Calculated properties

DFT (PBEsol) gives Ru3CuCo3 in R3m a density of states within about 0.2 eV of the Fermi level of 1.210 states/eV per atom, a spin polarisation near the Fermi level of -14.19 % and a largest spin moment on one atom of 1.489 μB.
HISS predicts that Pd4Co3Sn2 in C2/m has a calculated band gap of 0.00 eV.
DFT (LDA) gives Au5Cu3 in P4/mmm a density of states within about 0.2 eV of the Fermi level of 0.273 states/eV per atom.
HSE06+BSE predicts that calcium oxide in Pm-3m (at 2 GPa) has a binding energy of the lowest direct exciton of 0.375 eV, an energy of the lowest bright exciton of 4.438 eV and a refractive index at 589 nm with excitons of 2.158. Measurements on CaO (Fm-3m) at ambient pressure find a refractive index of 1.838 (free lime in clinker).
DFT (r2SCAN) gives Ti2PtAl3 in Cmmm (+4.5% shear strain between [100] and [010]) a density of states within about 0.2 eV of the Fermi level of 0.614 states/eV per atom, an energy relative to the unstrained cell of 9.889 meV/atom and a shear stress of 4.618 GPa.
DFT (PBEsol) predicts that LaLuCu2O5 in Cm has a density of states within about 0.2 eV of the Fermi level of 0.318 states/eV per atom.
hybrid DFT (HSE06) predicts that Ru3CoCu6Al2 in Cm (+3% uniaxial strain along [010]) has a net magnetic moment of 0.32 μB per atom.
r2SCAN+D3(BJ)-ATM predicts that C9H4Cl3IO in P-1 (at 3 GPa) has a volume of 12.8 Å³ per atom. Experiment gives C9H4Cl3IO (P-1) at ambient pressure a volume of 15.76 Å³/atom (296 K, diffraction).
vdW-DF2 gives BaPbCoGe2 in I4mm a formation energy of -0.21 eV per atom.
TASK gives lead metastannate in R3c an onset of strong absorption (10 per μm) of 4.615 eV, a reflectance at 589 nm of 13.56 %, a refractive index at 589 nm of 2.166, an extinction coefficient at 589 nm of 0.000, a refractive index at 193 nm of 2.846 and an extinction coefficient at 193 nm of 1.051.
hybrid DFT (HSE06) gives AlV3C2N2 in P-6m2 a largest spin moment on one atom of 1.050 μB.
hybrid DFT (HSE06) gives RbKC2 in Cc an energy relative to the Pmmn order of 20.10 meV/atom.
PET-OMAD-S (machine-learned potential) gives IrRhIn4 in P4/mmm an elastic constant C44 of 27.89 GPa, a Poisson's ratio (Hill average) of 0.377, a longitudinal speed of sound in a polycrystal of 3.808 km/s, a transverse speed of sound in a polycrystal of 1.693 km/s and an elastic Debye temperature of 206.2 K.
DFT (PBEsol) gives SrPd3Ge in Imma a lowest optical phonon at the zone centre (negative if imaginary) of 48.47 cm⁻¹.
optB88-vdW gives germane in I-43m a volume of 14.3 Å³ per atom.
Tersoff (force field) predicts that GeSi2 in P-3m1 (+1.2% biaxial strain in the (0001) plane) has an energy relative to the unstrained cell of 3.767 meV/atom and a mean in-plane stress, positive in tension of 2.373 GPa.
hybrid DFT (HSE06) gives Rb2Al2Se3S in P1 (at 4 GPa) a volume of 26.6 Å³ per atom.
SCAN predicts that Rh3Ni2Cu in P3m1 has a density of states within about 0.2 eV of the Fermi level of 1.189 states/eV per atom, a spin polarisation near the Fermi level of -18.40 % and a largest spin moment on one atom of 0.965 μB.
PET-OMat-S (machine-learned potential) gives V11Cr in Cmmm (remark: without LO-TO splitting) a highest zone-center phonon frequency of 271 cm⁻¹.
hybrid DFT (HSE06) predicts that MgZn4SSe4 in R3m has a calculated smallest direct gap of 2.604 eV.
DFT (r2SCAN) predicts that corundum-type Mg4Ta2O9 in P-3c1 (-0.75% biaxial strain in the (0001) plane) has an energy relative to the unstrained cell of 1.578 meV/atom and a mean in-plane stress, positive in tension of -2.862 GPa.
DFT (r2SCAN) gives AgAlS2 in P3m1 a volume of 18.3 Å³ per atom. In the lab, it shows a volume of 18.14 Å³/atom (diffraction).
HISS predicts that C8H8OS2 in P-1 (+1.5% biaxial strain in the (001) plane) has a calculated band gap of 3.03 eV.
DFT (PBEsol) gives SrCrF4 in I4/mcm (no spin) (remark: doubtful: it relaxed to a cell whose proportions differ from the given one's by over 8%) a volume of 14.4 Å³ per atom. In the lab, SrCrF4 (I4/mcm) shows a volume of 14.64 Å³/atom (diffraction).
hybrid DFT (HSE06) gives TaV7 in I4/mmm (remark: without LO-TO splitting) a highest zone-center phonon frequency of 250 cm⁻¹.
GW (G0W0 from r2SCAN) gives C2N2 in Pbca (-1% biaxial strain in the (001) plane) a calculated smallest direct gap of 8.965 eV.
DFT (PBEsol) gives Sc3IrZn2 in P4/mmm a density of 7.290 g/cm³, a mean distance to the nearest neighbour of 2.806 Å, a lattice constant a of 3.253 Å, a lattice constant c of 9.853 Å and a mean distance from the Ir site to its 8 nearest neighbours of 2.774 Å.
MACE-MPA-0 (machine-learned potential) predicts that HfZrMoN2 in Cm has a lowest optical phonon at the zone centre (negative if imaginary) of 95.66 cm⁻¹.
RPA@PBEsol predicts that CoNiAl2 in Fm-3m (remark: doubtful: it includes the strain energy of another functional's geometry) has a formation energy of -0.52 eV per atom.
PET-OMat-S (machine-learned potential) predicts that V4CuAgGa2 in Pm has a volume of 14.3 Å³ per atom.
HSEsol gives cesium bismuth telluride in C2/m (+1% biaxial strain in the (100) plane) a calculated smallest direct gap of 0.800 eV and a hole mass (harmonic mean over directions) of 0.256 m_e. As measured, unstrained CsBi4Te6 (C2/m) has a band gap of 0.08 eV (approximate).
DFT (r2SCAN) gives Sc4C3 in I-43d (-2.4% biaxial strain in the (110) plane, other dimensions held) an energy relative to the unstrained cell of 15.28 meV/atom and a mean in-plane stress, positive in tension of -7.871 GPa.